Calculated properties

We ran r²SCAN+rVV10 on Ta2Se (P4/nmm, #129) and found that its atomic volume is 19 Å3/atom. As measured, it has a volume of 18.67 Å³/atom (diffraction).

When Li3Pd2H3 (I4/mmm) is calculated with r2SCAN, the atomic volume is 10 Å3/atom.

When Hf3Al (Pm-3m, #221) is calculated with PBE, the atomic volume is 20 Å3/atom.

When MgWN2 (P63/mmc) is calculated with r2SCAN, the atomic volume is 10 Å3/atom.